First-principles data

- CuSn intermetallic (space group P6/mmm, hexagonal): vdW-DF2 cell volume per atom 22.8 Å3/atom [measured: CuSn (P63/mmc): volume 19.33 Å³/atom (diffraction)]
- B1 Br3 (space group P63/m, hexagonal), under 2 GPa: HSE06+D3 (remark: without LO-TO splitting) highest Γ-point phonon frequency 822 cm^-1
- Mo4W5 intermetallic (space group P-3m1, trigonal), [1-100]–[0001] shear strain: +1.5%: r2SCAN D(E) averaged from about 0.2 eV below to about 0.2 eV above E_F 0.480 states/eV per atom, strain energy E_s 1.635 meV/atom, τ 2.292 GPa
- strontium cadmium oxide SrCdO2 (space group R-3m, rhombohedral): rMGGAC effective mass of electrons 0.30 m₀